r2SCAN+rVV10 gives RbCaBrCl2 in P4mm, tetragonal a volume per atom of 32.3 A^3/atom.
r2SCAN+rVV10 gives RbTlBr3 in P-1, triclinic a volume per atom of 32.8 A^3/atom.
r2SCAN gives RbNaPtAs2 in Cmme a volume per atom of 33.2 A^3/atom.
r2SCAN+rVV10 gives Na4SnSe4 in P-421c, tetragonal a volume per atom of 26.4 A^3/atom.
r2SCAN+rVV10 gives KPd2Br5 in Fdd2 a volume per atom of 29.3 A^3/atom.
r2SCAN+U gives Fe5Nb2O12 in P1 a volume per atom of 11.2 A^3/atom.
r2SCAN predicts that Ti3B5C in P-62m, hexagonal has a volume per atom of 8.3 A^3/atom.
r2SCAN+rVV10 predicts that UPS in P4/nmm, tetragonal has a volume per atom of 19.7 A^3/atom. Experiment gives UPS (P4/nmm) a volume of 19.34 Å³/atom (diffraction).
r2SCAN gives Mn2MoN4 in Fd-3m, cubic a volume per atom of 10.6 A^3/atom.
r2SCAN gives CaMnN2 in Fdd2, orthorhombic a volume per atom of 12.5 A^3/atom.
r2SCANh gives ThTeO4 in P2/c a volume per atom of 14.4 A^3/atom.
r2SCAN predicts that K3AgO2 in Ibam has a volume per atom of 20.3 A^3/atom. When K3AgO2 (P212121) is measured, the volume is 21.24 Å³/atom (diffraction).
r2SCANh gives KLaAlF7 in P21 a volume per atom of 13.7 A^3/atom.
PBE predicts that Y4Pd3Sb8 in P-42m, tetragonal has a volume per atom of 24.9 A^3/atom.
optB86b-vdW gives 2H-NbSe2 in P63/mmc a volume per atom of 21.5 A^3/atom. In experiments on it, the volume is 21.44 Å³/atom (diffraction).
r2SCAN predicts that NbMnBe in Cmcm, orthorhombic has a volume per atom of 13.0 A^3/atom.
r2SCAN gives ZnSnN2 in Pm, monoclinic a volume per atom of 13.5 A^3/atom.
r2SCAN+U predicts that Rb2CeF6 in Fm-3m has a volume per atom of 20.4 A^3/atom.
r2SCAN gives TiPtGa in P63/mmc (no spin) a volume per atom of 15.4 A^3/atom.
r2SCAN predicts that Lu5Re2O12 in C2/m, monoclinic has a volume per atom of 12.5 A^3/atom.
PBE gives Rb2PdH4 in P42/mnm a volume per atom of 21.9 A^3/atom. In the lab, it shows a volume of 20.60 Å³/atom (diffraction).
r2SCAN+rVV10 gives Fr2ZrAs2 in Ibam a volume per atom of 40.9 A^3/atom.
r2SCAN+D4 gives AsO2Cl3 in P21, monoclinic a volume per atom of 22.2 A^3/atom.
r2SCAN+U predicts that CsMnSbO4 in P4/nmm, tetragonal has a volume per atom of 15.3 A^3/atom.